Calculations on a P dopant on a Zn site (P(Zn)) in monoclinic ZnN6 in C2 (12.5% P) with HSE06 yield a calculated largest eigenvalue gap in the neighborhood of the Fermi level of 1.872 eV, a calculated occupied-unoccupied gap of 1.872 eV, a total magnetization of the cell of 1 Bohr magnetons and a maximum site-projected spin moment of 0.335 Bohr magnetons.
Calculations on a Se dopant on an As site (Se(As)) (site 3 of 3) in monoclinic Ga5InPAs5 in P2 (1 in 10) with PBEsol yield a calculated largest eigenvalue gap in the neighborhood of the Fermi level of 0.237 eV and a calculated occupied-unoccupied gap of 0.000 eV.
With HSE06, we obtain for an Al dopant on a Mo site (Al(Mo)) in rhombohedral MoV2CrO6 in R3 (1 in 4) (remark: not the ground state; doubtful) a calculated largest eigenvalue gap in the neighborhood of the Fermi level of 2.098 eV, a calculated occupied-unoccupied gap of 2.098 eV, a total magnetization of the cell of 19 Bohr magnetons and a maximum site-projected spin moment of 2.818 Bohr magnetons.
Experimentally, undoped SnSe (Pnma) has a band gap of 0.88 eV (polycrystal, 95% dense, UV-Vis-NIR reflectance). Calculations on an Ag dopant on a Sn site (Ag(Sn)) in orthorhombic tin selenide in Pnma (1 in 16) with HSE06 yield a calculated largest eigenvalue gap in the neighborhood of the Fermi level of 0.901 eV and a calculated occupied-unoccupied gap of 0.000 eV.
With HSE06, we obtain for W substituting for Mo (next to 4 Se and 2 Te) in a sheet of Mo2VSe5Te (1 in 6) a calculated largest eigenvalue gap in the neighborhood of the Fermi level of 0.709 eV, a calculated occupied-unoccupied gap of 0.709 eV, a total magnetization of the cell of 3 Bohr magnetons and a maximum site-projected spin moment of 1.314 Bohr magnetons.
Calculations on Sb substituting for Sn in CdZnSnSe4 in I-4 (1 in 5) with TASK yield a calculated largest eigenvalue gap in the neighborhood of the Fermi level of 1.047 eV and a calculated occupied-unoccupied gap of 0.320 eV.
Calculations on triclinic Ga2In4P3Sb3 in P1 with r2SCAN yield a calculated largest eigenvalue gap in the neighborhood of the Fermi level of 0.490 eV and a calculated occupied-unoccupied gap of 0.490 eV.
In the lab, undoped GaSe (P63/mmc) shows a band gap of 2.01 eV (295 K, photoluminescence peak). Calculations on a Ti dopant on a Ga site (Ti(Ga)) in 2H beta-gallium selenide (1 in 16) with DD-PBE0 (remark: doubtful) yield a calculated largest eigenvalue gap in the neighborhood of the Fermi level of 0.476 eV.
Calculations on a neutral O vacancy (site 1 of 3) in SnAl2O4 in Ama2 (42-atom cell) with HSE06 yield a calculated largest eigenvalue gap in the neighborhood of the Fermi level of 3.368 eV and a calculated occupied-unoccupied gap of 3.368 eV.
With r2SCAN, we obtain for neutral interstitial Cu (Cu(i)) in triclinic H2CuFe2As2O10 in P-1 (34-atom cell) (remark: not the ground state) a calculated largest eigenvalue gap in the neighborhood of the Fermi level of 0.475 eV and a calculated occupied-unoccupied gap of 0.000 eV.
Experimentally, LaZrNO2 (Pnma) has a band gap of 2.8 eV. Calculations on LaZrNO2 in Pnma with LDA yield a calculated largest eigenvalue gap in the neighborhood of the Fermi level of 1.538 eV and a calculated occupied-unoccupied gap of 1.538 eV.
Calculations on a neutral Hg-on-Zn antisite defect (Hg(Zn)) (site 2 of 3) in rhombohedral Zn3Hg3CdTe7 in R3m (42-atom cell) with HSE06 yield a calculated largest eigenvalue gap in the neighborhood of the Fermi level of 0.660 eV and a calculated occupied-unoccupied gap of 0.660 eV.
With HSE06, we obtain for trigonal ordered Sn0.5Ge0.5Se in P3m1 a calculated largest eigenvalue gap in the neighborhood of the Fermi level of 0.381 eV and a calculated occupied-unoccupied gap of 0.381 eV.
Calculations on an In dopant on a Zn site (In(Zn)) in cubic ZnMnCs2F6 in Fm-3m (1 in 4) with PBEsol yield a calculated largest eigenvalue gap in the neighborhood of the Fermi level of 1.272 eV and a calculated occupied-unoccupied gap of 0.237 eV.
Calculations on MgCu2SnSe4 in I-42m with PBEsol yield a calculated largest eigenvalue gap in the neighborhood of the Fermi level of 0.264 eV and a calculated occupied-unoccupied gap of 0.000 eV.
With HSE06+D3(BJ), we obtain for a Br dopant on a Se site (Br(Se)) (next to 2 Hf and 1 Ti) in monoclinic ordered Hf0.75Ti0.25S1.25Se0.75 in Cm (1 in 9) a calculated largest eigenvalue gap in the neighborhood of the Fermi level of 1.165 eV and a calculated occupied-unoccupied gap of 0.000 eV.
In experiments on Sr2SnO4 (Cmce), the optical gap is 4.6 eV (roughly, at an unstated temperature, by optical absorption). Calculations on orthorhombic strontium orthostannate (Sr2SnO4) in Pbam with HISS yield a calculated largest eigenvalue gap in the neighborhood of the Fermi level of 4.981 eV and a calculated occupied-unoccupied gap of 4.981 eV.
In the lab, undoped GaSb (F-43m) shows a band gap of 0.68 eV (300 K). Calculations on B substituting for Ga in zinc-blende GaSb in F-43m (1 in 16) with HSE06 yield a calculated largest eigenvalue gap in the neighborhood of the Fermi level of 0.794 eV and a calculated occupied-unoccupied gap of 0.794 eV.
With HSE06, we obtain for monoclinic CdMg2O3 in Cc a calculated largest eigenvalue gap in the neighborhood of the Fermi level of 3.216 eV and a calculated occupied-unoccupied gap of 3.216 eV.
Calculations on a Bi dopant on an In site (Bi(In)) in wolframite-type indium vanadate in P2/c (1 in 4) with HSE06 yield a calculated largest eigenvalue gap in the neighborhood of the Fermi level of 2.470 eV and a calculated occupied-unoccupied gap of 2.470 eV.
Experiment gives undoped CsIO3 (R3m) a band gap of 4.2 eV (powder). With HSE06, we obtain for a N dopant on an O site (N(O)) (5-fold site) in orthorhombic cesium iodate (CsIO3) in Pmn2_1 (1 in 18) a calculated largest eigenvalue gap in the neighborhood of the Fermi level of 2.439 eV, a calculated occupied-unoccupied gap of 2.439 eV, a total magnetization of the cell of 1 Bohr magnetons and a maximum site-projected spin moment of 0.690 Bohr magnetons.
Calculations on Bi substituting for Se (4-fold site) in CaY2Se4 in P2/m (1 in 16) with r2SCAN yield a calculated largest eigenvalue gap in the neighborhood of the Fermi level of 0.313 eV and a calculated occupied-unoccupied gap of 0.313 eV.
With M06, we obtain for K2Li2PbO4 in C2/m a calculated largest eigenvalue gap in the neighborhood of the Fermi level of 3.945 eV and a calculated occupied-unoccupied gap of 3.945 eV.
With HSE06, we obtain for Pb4Cd2SnTe7 in Cm a calculated largest eigenvalue gap in the neighborhood of the Fermi level of 0.472 eV and a calculated occupied-unoccupied gap of 0.472 eV.